DFT results

## monoclinic LuYMgSnO6 [P21]
r2SCAN meta-GGA results
mean atomic volume: 12 A^3/atom

## SnSe2 [C2/m], no spin
r²SCAN+rVV10 results
mean atomic volume: 34 A^3/atom
measured: SnSe2 (P-3m1): volume = 25.64 Å³/atom (diffraction)

## triclinic RaLa2Y2Sc2HfO12 [P1]
r2SCAN meta-GGA results
mean atomic volume: 14 A^3/atom

## MgSiO2(TeO3) [Pbcn]
r²SCAN+rVV10 results
mean atomic volume: 13 A^3/atom

## rhombohedral NiTcO3 [R-3]
r²SCAN+U results
mean atomic volume: 10 A^3/atom

## orthorhombic Zr3BN5 [Pmmm]
r2SCAN meta-GGA results
mean atomic volume: 14 A^3/atom

## Ti2Co3CuGa2 [P42/mcm]
r2SCAN meta-GGA results
mean atomic volume: 13 A^3/atom

## orthorhombic CaIrGe2 [Cmcm]
r2SCAN meta-GGA results
mean atomic volume: 19 A^3/atom

## monoclinic Cs8CrAs14O4 [C2]
r²SCAN+rVV10 results
mean atomic volume: 33 A^3/atom

## monoclinic antimony arsenide [P2/m]
r2SCAN meta-GGA results
mean atomic volume: 28 A^3/atom
measured: SbAs (R-3m): volume = 25.35 Å³/atom (diffraction)

## Co2RuGa4 [P4/mmm]
r2SCAN meta-GGA results
mean atomic volume: 14 A^3/atom

## tetragonal MoFe3Au3ZnSn [P4mm]
r2SCAN meta-GGA results
mean atomic volume: 16 A^3/atom

## MgGeAs2 [P41212]
r²SCAN+rVV10 results
mean atomic volume: 26 A^3/atom

## rhombohedral MnZrO3 [R3c]
r2SCAN meta-GGA results
mean atomic volume: 12 A^3/atom

## triclinic In2HfO5 [P-1]
r2SCAN meta-GGA results
mean atomic volume: 13 A^3/atom

## monoclinic YVI5 [P2/c]
r²SCAN+U+rVV10 results
mean atomic volume: 38 A^3/atom

## rhombohedral BiRhO3 [R3c]
r2SCAN meta-GGA results
mean atomic volume: 12 A^3/atom

## rhombohedral BiCrBPTe6 [R3]
r²SCAN+rVV10 results
mean atomic volume: 29 A^3/atom

## hexagonal KLiO2 [P63/mmc]
r2SCAN meta-GGA results
mean atomic volume: 13 A^3/atom

## Ge2SiS6 [I212121]
r²SCAN+rVV10 results
mean atomic volume: 23 A^3/atom

## tetragonal Sr2MgIrO6 [I4/m]
r2SCAN meta-GGA results
mean atomic volume: 12 A^3/atom

## tetragonal TiRuO4 [I41/a]
r2SCAN meta-GGA results
mean atomic volume: 11 A^3/atom

## triclinic NaReSiO6 [P-1]
r2SCAN meta-GGA results
mean atomic volume: 15 A^3/atom

## rhombohedral Sn4As2Se [R-3m]
r²SCAN+rVV10 results
mean atomic volume: 26 A^3/atom

## Ca2Ge [Fm-3m]
r2SCAN meta-GGA results
mean atomic volume: 31 A^3/atom
measured: Ca2Ge (P63mc): volume = 31.39 Å³/atom (diffraction)

## monoclinic Ca5VP4 [P21/m]
r2SCAN meta-GGA results
mean atomic volume: 24 A^3/atom

## orthorhombic Mg3CoU2Ru3SbO20 [Cmm2]
r2SCAN meta-GGA results
mean atomic volume: 11 A^3/atom

## AgInS2 [P63mc]
r2SCAN meta-GGA results
mean atomic volume: 22 A^3/atom
measured: AgInS2 (R-3m): volume = 19.76 Å³/atom (diffraction)

## monoclinic W11O4N16 [Cm]
HSE06 hybrid DFT results
mean atomic volume: 10 A^3/atom

## orthorhombic TiNiGe [Pnma], no spin
r2SCAN meta-GGA results
mean atomic volume: 14 A^3/atom

## SrSn6 [R-3m], no spin
r²SCAN+rVV10 results
mean atomic volume: 35 A^3/atom

## hexagonal MnTaNb2S6 [P6322]
r²SCAN+rVV10 results
mean atomic volume: 18 A^3/atom